Hg3CdS2Se2 (space group Cmm2) by PET-MAD-S 1.6 (machine-learned potential) -> bulk modulus B0 50 GPa
Pd2Pb (space group P6_3/mmc, No. 194) by PET-OMat-S (machine-learned potential) -> volume 18.6 Å3/atom
Sr3Bi2 (space group R-3) by LAK -> computed band gap 0.00 eV
Pt2Ni3TiAl6 (space group Amm2, No. 38) by PET-OMat-S (machine-learned potential) -> minimum optical phonon frequency ω_min at the Γ point (imaginary modes negative) 50.56 cm⁻¹
AlBiO3 (space group C2/m, No. 12), +2% (001) biaxial strain, out-of-plane dimension fixed by r2SCAN meta-GGA (remark: doubtful) -> hole eff. mass (directional harmonic avg.) 2.155 m0
BaRh2Sn (space group Pmmn, No. 59) by OFR2 (remark: doubtful: it includes the strain energy of another functional's geometry) -> total-energy difference E − E_R-3m 24.39 meV per atom
NiAs-type VS (space group P63/mmc) by PET-OMat-S (machine-learned potential) -> volume 13.3 Å3/atom; vs experimental value: volume 14.21 Å³/atom (diffraction)
Bi2S3 (space group P21/m) by r2SCAN meta-GGA -> density ρ 5.836 g/cm³, mean nearest-neighbour distance 2.701 Å, lattice constant a 7.371 Å, lattice parameter b 4.037 Å, lattice constant c 9.840 Å, β (conventional cell) 92.19 degrees; vs experimental value: Bi2S3 (bismuthinite, Pnma): density 6.8 g/cm³
GaSbAl4N2P4 (space group Cm, No. 8) by r2SCAN meta-GGA -> hole eff. mass (directional harmonic avg.) 0.821 m0
LaAuS2 (space group Pnnm, No. 58) by MACE-MPA-0 (machine-learned potential) (remark: without LO-TO splitting) -> highest-frequency Γ mode without LO–TO splitting 329 cm⁻¹
AuSb3O6 (space group P2/m, No. 10) by HSE06 hybrid DFT -> computed band gap 1.19 eV
PbFI, ultrathin sheet, uniaxially strained in-plane by +1%, normal to a shortest lattice vector by DFT-LDA -> computed band gap 2.13 eV
LaCoAl6 (space group P4/mmm, No. 123) by DFT (PBEsol) -> bulk modulus B0 91 GPa
MgZr3Ir2NiGa2 (space group Amm2, No. 38) by TPSS -> density of states N(E) averaged over approximately EF ± 0.2 eV 0.591 states/eV per atom
CuSF (space group C2/m, No. 12) by rVV10 (remark: without LO-TO splitting) -> highest-frequency Γ mode without LO–TO splitting 501 cm⁻¹
ordered SrCuCrTe0.5S2.5 (space group Pm, No. 6) by mBJ -> total magnetic moment per atom 0.50 μB per atom
NaSeO2F (space group P2_1/m, No. 11) by DFT (PBEsol) -> ΔHf -1.52 eV atom⁻¹
Ti2TaCu6 (space group P6/mmm, No. 191) by r2SCAN meta-GGA -> lattice constant a 7.323 Å, lattice constant c 2.561 Å, density ρ 9.186 g/cm³, mean nearest-neighbour distance 2.467 Å
Sn2VMo2S10 (space group P-3m1, No. 164) by HSE06 hybrid DFT -> density of states N(E) averaged over approximately EF ± 0.4 eV 0.202 states/eV per atom, spin polarisation near the Fermi level 7.07 %, largest local magnetic moment (spin contribution) 1.222 Bohr magnetons
W2Ru5Ni (space group Amm2, No. 38), (001) plane strained biaxially by +1% by HSE06 hybrid DFT -> density of states N(E) averaged over approximately EF ± 0.2 eV 0.432 states/eV per atom
LaMoN3 (space group Ama2), on the lattice of YMoN3 by DD-r2SCANH -> optical absorption threshold at 10 per micron 2.983 eV, reflectance at 589 nm 25.69 %, index of refraction at 589 nm 3.056, imaginary refractive index (589 nm) 0.001, index of refraction at 193 nm 2.396, imaginary refractive index (193 nm) 1.652
BaLaAl2O6 (space group P4/mmm, No. 123) by r2SCAN meta-GGA -> volume 11.4 Å3/atom
ZnSiPBi (space group Cc, No. 9) by r2SCAN meta-GGA -> hole eff. mass (directional harmonic avg.) 0.144 m0, Hill-averaged shear modulus GH 39.20 GPa, aggregate Young's modulus Y (VRH) 98.05 GPa, ν_VRH 0.251, longitudinal acoustic velocity (polycrystalline average) 4.509 km s⁻¹
Al2B2P3Sb (space group P3m1) by DFT-LDA -> density of states N(E) averaged over approximately EF ± 0.2 eV 0.183 states/eV per atom